Computed values

- Y2InSi2 (P4/mbm), (201) surface: r²SCAN γ_surf 1.01 J/m^2
- ZnN2O2F4 (Pmmn, No. 59): HSE06 computed minimum direct band gap 3.09 eV
- Li2BeGeS4 (Pc, No. 7): r²SCAN enthalpy of formation -1.09 eV/atom
- bismuth orthosilicate (Bi4Si3O12) (I-43d, No. 220): r²SCAN magnetic moment 0.00 μB per atom
- Be5SeS4 (I-4m2), temperature: 300: r²SCAN maximum directional lattice thermal conductivity at 300 K from the Boltzmann transport equation with r2SCAN 88.54 W m-1 K-1, isotopically pure average lattice thermal conductivity at 300 K (r2SCAN, BTE) 82.53 W m-1 K-1, fractional four-phonon contribution to the inverse lifetime of heat-carrying phonons at 300 K from Boltzmann transport theory at the r2SCAN level 4.2 %, MFP below which phonons contribute 50% of κ_lat at 300 K (r²SCAN, BTE) 156.6 nm, lattice thermal conductivity κ_a at 300 K from r2SCAN BTE calculations 88.54 W m-1 K-1, r2SCAN lattice thermal conductivity κ_L in the b direction at 300 K from the phonon Boltzmann equation 88.54 W m-1 K-1
- Ni6SbO8 (Fm-3m, No. 225): r²SCAN largest local moment 1.51 μB, magnetisation μ_0M 0.00 T, absolute spin polarisation at the Fermi level 0.00 %, energy change from FM to the most stable non-FM ordering -52 meV per magnetic atom
- aluminum antimonate (AlSbO4) (Cmmm, No. 65), temperature: 300: Boltzmann equation in the hybrid HSE06 mean phonon thermal conductivity at 300 K from Boltzmann transport with the HSE06 hybrid functional 44.24 W m-1 K-1, κ_L along the lowest-κ_L direction (HSE06, 300 K) 27.1 W m-1 K-1, ratio of maximum to minimum directional lattice thermal conductivity at 300 K from the Boltzmann transport equation with HSE06 2.14, HSE06-BTE average phonon linewidth normalized by frequency at 300 K 0.79 %, wave-like tunneling fraction of κ_L at 300 K from the Boltzmann transport equation with HSE06 0.60 %
- Tl2InGaTe4 (C2/c): HSE06 computed minimum direct band gap 1.08 eV; vs measured: Tl2InGaTe4 (alloy, I4/mcm): band gap 0.88 eV (photocurrent spectrum)
- La3ThSi8 (P6/mmm, No. 191): r²SCAN bulk resistivity at room temperature 33.9 uOhm cm
- Zn2BeTe3 (Cmc21): DD-RSH-CAM with spin-orbit coupling computed smallest vertical gap relative to the band gap E_g, both from DD-RSH-CAM 0.01 eV
- Li2NiSn (F-43m): r²SCAN magnetic moment 0.00 μB per atom
- WMoTe2Se2 (P-6m2): DD-RSH-CAM with spin-orbit coupling computed E_gap 0.90 eV
- Rh2WO6 (P312, No. 149): r2SCAN+U with the gap of HSE06, with independent particles extinction coefficient κ of the film at a wavelength of 365 nm 1.30, n_film(365 nm) 3.56
- MgOs2O6 (P42/mnm): r²SCAN bulk modulus 218 GPa
- Ba2SrPbTe4 (Pmma): r2SCAN+rVV10 bulk modulus 36 GPa
- Li2Pt3 (P6_3/mmc, No. 194): r²SCAN mass per unit volume 14.16 g/cc, energy relative to competing phases 75 meV/atom, E_coh 4.55 eV/atom, Fermi-level density of states 0.31 per eV per atom
- Cs7Cu7O12(O2)2 (P-1, No. 2): r2SCAN+U enthalpy of formation -1.00 eV/atom
- Rb8AuIn11 (P63/m): r²SCAN computed E_gap 0.80 eV
- Hf2(BO4)(PO4) (I-4m2), temperature: 300: r²SCAN maximum directional lattice thermal conductivity at 300 K from the Boltzmann transport equation with r2SCAN 20.89 W m-1 K-1, isotopically pure average lattice thermal conductivity at 300 K (r2SCAN, BTE) 18.41 W m-1 K-1, fractional four-phonon contribution to the inverse lifetime of heat-carrying phonons at 300 K from Boltzmann transport theory at the r2SCAN level 3.8 %, MFP below which phonons contribute 50% of κ_lat at 300 K (r²SCAN, BTE) 94.4 nm, lattice thermal conductivity κ_a at 300 K from r2SCAN BTE calculations 16.99 W m-1 K-1, r2SCAN lattice thermal conductivity κ_L in the b direction at 300 K from the phonon Boltzmann equation 16.99 W m-1 K-1
- Li2Zn2InGaP4 (Pmm2): r²SCAN V/N 18.5 Å³ per atom
- CsCoGe2O6 (P-31m, No. 162), temperature: 300: Boltzmann equation in r2SCAN+U r2SCAN+U BTE lattice thermal conductivity κ_lat at 300 K, averaged over x, y and z 13.64 W m-1 K-1, mean phonon Γ/ω (r2SCAN+U, 300 K) 1.1 %, wave-like tunneling fraction of the lattice thermal conductivity at 300 K from the Boltzmann transport equation with r2SCAN+U 2.77 %
- Sr2AuSi3 (P6/mmm, No. 191), gap: HSE06, wavelength: 365, period: 100, width: 30, height: 150: Meep, on r2SCAN extinction ratio of the wire-grid polarizer at 365 nm 30.0 dB, optical transmittance of the wire grid at a wavelength of 365 nm 65 %
- LiHfS2 (P63/mmc), wavelength: 633, thickness: 10: r²SCAN lowest principal plasma energy 1.25 eV, intermediate-to-maximum principal plasma frequency ratio 1, width of the transparency window above the lowest plasmon 1.03 eV, reflectance at 633 nm 21 %, Q_LSP (−ε′/ε″) at 633 nm 0.00, lightness in CIE L*a*b* colour space 58
- Ga2BiSb2 (Cmc2_1, No. 36): r²SCAN enthalpy of formation -0.15 eV/atom
- LaNi2Si2 (I4/mmm, No. 139): r²SCAN intermediate-to-maximum principal plasma frequency ratio 0.83, solar absorptance of a flat surface 46 %, T_vis (daylight, 10 nm thick film) 37 %, Q_LSP (−ε′/ε″) at 633 nm 0.00, reflectance at 633 nm 40 %, reflectance difference between polarizations at 633 nm 14 points
- Cu37Ga9Si6 (P3, No. 143): r²SCAN enthalpy of formation -0.04 eV/atom
- BaCu6O4 (P2_1/c, No. 14): r2SCAN+U V/N 14.5 Å³ per atom
- thallium monosulfide (TlS) (Fm-3m, No. 225), (111)-oriented surface: PBEsol γ_surf 0.24 J/m^2
- Li2Bi2O5 (C2/m): r²SCAN shear modulus μ 29 GPa, modulus of elasticity 77 GPa
- SmMoO3 (Pnma, No. 62), temperature: 300, mass of: Sm, mass: 247.0: Boltzmann equation in r2SCAN+U, with Sm's mass set to 247 mean relative phonon linewidth at 300 K (BTE, r2SCAN+U, one element's mass changed) 2.80 %, relative coherence contribution to the lattice thermal conductivity at 300 K (BTE, r2SCAN+U, mass of one element modified) 10.00 %, ratio of four-phonon to total scattering for heat-transporting modes at T = 300 K in an r2SCAN+U BTE calculation with the mass of one atomic species altered 17.0 %, phonon MFP at 50% κ_L accumulation at 300 K from the r2SCAN+U BTE with the atomic mass of one element modified 28.2 nm
- cobalt sulfarsenide (CoAsS) (Pbca, No. 61): r²SCAN V/N 14.5 Å³ per atom; vs measured: CoAsS (Pca21): volume 14.51 Å³/atom (diffraction)
- Na4Al2TaNbO10 (Pm, No. 6), (10-1)-oriented surface: r²SCAN γ_surf 1.18 J/m^2